Calculated properties

formula, symmetry, system, measured, theory, result
trigonal HfZrSe₃Te, P3m1, "S replacing Te (STe), 1 out of 4", -, r²SCAN+D3(BJ), a-axis lattice constant 3.795 Å; c lattice constant 12.65 Å; average of the 3 shortest interatomic distances from the doping site 2.535 Å; volume change per atom -1.256 %
rhombohedral In₂Ga₂As₃Sb, R3m, "Mg replacing In (MgIn) (next to 4 As), 1 out of 8", -, PBEsol, a-axis lattice constant 4.221 Å; c lattice constant 41.69 Å; average of the 4 shortest interatomic distances from the doping site 2.563 Å; volume change per atom -0.506 %
orthorhombic perovskite BaPbO₃, -, -, "a = 6.007, b = 8.476, c = 6.063 Å (diffraction, on the paper's own axes)", PBE, a-axis lattice constant 6.132 Å; b-axis lattice constant 8.678 Å; c lattice constant 6.218 Å
trigonal W₂Mo₂SSe₇, P3m1, "vanadium replacing W (site 2 of 2), 1 out of 6", -, PBE+D3(BJ), a-axis lattice constant 3.267 Å; c lattice constant 25.15 Å; average of the 6 shortest interatomic distances from the doping site 2.479 Å; volume change per atom -0.576 %
rhombohedral Ag₃BO₃, R3̄c, -, "a = 9.878, c = 13.512 Å (diffraction)", PBE, a-axis lattice constant 9.825 Å
monoclinic Ta₂TiC₃, C2/m, -, -, PBEsol, a-axis lattice constant 13.55 Å; b-axis lattice constant 3.110 Å; c lattice constant 6.214 Å; ρ_calc 11.62 g/cm3; mean nearest-neighbor separation 2.177 Å; β angle of the conventional unit cell 103.3 deg
In3AlO6, R3, "Cd substituting for In (site 3 of 3), 1 in 12", -, r2SCAN, a-axis lattice constant 5.338 Å; c lattice constant 14.13 Å; average of the 6 shortest interatomic distances from the doping site 2.296 Å; volume change per atom 0.461 %
Nb₄C₃Si MAX phase, -, -, -, r2SCAN, a-axis lattice constant 3.193 Å; c lattice constant 22.79 Å
trigonal WMoN₂, P3m1, -, -, PBE, a-axis lattice constant 2.936 Å; c lattice constant 6.352 Å
rhombohedral WSTe, R3m, -, -, r²SCAN+D3(BJ), a-axis lattice constant 3.347 Å; c lattice constant 19.83 Å; ρ_calc 8.894 g/cm3; mean nearest-neighbor separation 2.522 Å; avg. interlayer spacing 6.611 Å
orthorhombic Cu₂InAlO₄, Pnnm, -, -, PBE, a-axis lattice constant 5.476 Å; b-axis lattice constant 11.49 Å; c lattice constant 3.099 Å; ρ_calc 5.669 g/cm3; mean nearest-neighbor separation 1.910 Å; average bond length from In to its 6 closest atoms 2.183 Å
trigonal In₅GaN₄As₂, P31m, -, -, PBEsol, a-axis lattice constant 6.483 Å; c lattice constant 6.017 Å
orthorhombic RuAl₂, Fddd, "Rh replacing Ru (RhRu), 1 out of 8", -, PBE, a-axis lattice constant 4.741 Å; b-axis lattice constant 8.060 Å; c lattice constant 8.853 Å; average of the 10 shortest interatomic distances from the doping site 2.676 Å; volume change per atom 0.352 %
rhombohedral Bi₃AlO₆, R3, "Sn replacing Bi (SnBi) (site 3 of 3), 1 out of 9", -, PBE, a-axis lattice constant 5.798 Å; c lattice constant 14.62 Å; average of the 6 shortest interatomic distances from the doping site 2.129 Å; volume change per atom -3.022 %
trigonal SnGe₂SeTe₂, P3m1, "Cl replacing Te (ClTe) (3-fold site), 1 out of 8", -, PBE, a-axis lattice constant 4.217 Å; c lattice constant 11.00 Å; average of the 3 shortest interatomic distances from the doping site 2.864 Å; volume change per atom -0.714 %
trigonal Al₃As₂Sb, P3m1, -, -, PBE, a-axis lattice constant 4.171 Å; c lattice constant 10.23 Å